Computed values

At the PBE level, GeSi (space group Cm) (biaxially strained by +0.8% in the (001) plane) shows a volume of 22.4 Å³ per atom.
According to PBE, C₃HfZr₂ (space group I4/mmm) has a volume of 12.9 Å³ per atom.
At the PBE level, H₆SiZn (space group Imma) shows a volume of 11.9 Å³ per atom.
According to CHGNet 0.3.0 (machine-learned potential), beta-quartz O₂Si (under 6 GPa) has a volume of 13.4 Å³ per atom. In experiments on O2Si (P6222) at ambient pressure, the volume is 13.23 Å³/atom (diffraction).
At the MACE-MPA-0 (machine-learned potential) level, AlP (space group P6₃mc) (under 10 GPa) shows a volume of 19.0 Å³ per atom.
At the MACE-MPA-0 (machine-learned potential) level, Hf₃NbO₈ (space group P4/mmm) shows a volume of 10.8 Å³ per atom.
At the r2SCAN level, MgZnO2 (space group R-3m) (-1.5% uniaxial strain along [11-20]) shows a volume of 9.4 Å³ per atom.
According to PET-OMAD-S (machine-learned potential), S₃Se₂Zn₅ (space group R3m) (under 3 GPa) has a volume of 19.7 Å³ per atom.
According to PBEsol, MoO₉W₂ (space group Cmmm) (biaxially strained by +2.4% in the (001) plane) has a volume of 15.7 Å³ per atom.
According to MACE-MPA-0 (machine-learned potential), HfO₆Pb₂Ru (space group P4/mmm) has a volume of 13.7 Å³ per atom.
At the PBEsol level, O₆Pb₂TiZr (space group I4/m) (biaxially strained by +1.5% in the (001) plane) shows a volume of 13.2 Å³ per atom.
At the PBE level, CuIrMn₂ (space group Pmmm) (under uniaxial strain of -1.2% in the [100] direction) shows a volume of 13.0 Å³ per atom.
According to PBEsol, GeHfO₈Zr₂ (space group Amm2) has a volume of 10.8 Å³ per atom.
At the rev-vdW-DF2 level, Mo₂STe₃ (space group P3̄m1) shows a volume of 23.3 Å³ per atom.
At the PBE+D3(BJ) level, CdH₂O₂ (space group P3m1) shows a volume of 10.6 Å³ per atom. In the lab, CdH2O2 (Cm) shows a volume of 9.85 Å³/atom (diffraction).
At the PET-OMat-S (machine-learned potential) level, hexagonal-diamond Ge (space group P63/mmc) (+0.8% uniaxial strain along [11-20]) shows a volume of 24.1 Å³ per atom. Experimentally, unstrained Ge (Fd-3m) has a volume of 22.63 Å³/atom (298 K, diffraction).
At the PBE level, NiRu₅ (space group P6̄m2) shows a volume of 13.3 Å³ per atom.
According to MACE-MPA-0 (machine-learned potential), InN (space group P-6m2) has a volume of 13.2 Å³ per atom. As measured, InN (P63mc) has a volume of 15.39 Å³/atom (diffraction).
At the LDA level, Cd₂KO₃Rb (space group R3̄m) shows a volume of 24.9 Å³ per atom.
According to PBE, CuO₂ (space group Fd3̄m) (biaxially strained by +1% in the (001) plane) has a volume of 11.9 Å³ per atom. Experimentally, unstrained CuO2 (Fmmm) has a volume of 18.93 Å³/atom (diffraction).
According to PBE, HfO₃Sn (space group Pm3̄m) has a volume of 14.0 Å³ per atom.
According to PBE, CrN₃NbTi (space group P3m1) (biaxially strained by -2% in the (0001) plane) has a volume of 9.5 Å³ per atom.
At the r2SCAN level, Ag₅Sn₂Zr (space group Pmm2) (biaxially strained by +2% in the (100) plane) shows a volume of 20.1 Å³ per atom.
According to PET-OMat-S (machine-learned potential), AlAs₂In₂Sb (space group Imm2) (biaxially strained by -2.4% in the (010) plane) has a volume of 28.8 Å³ per atom.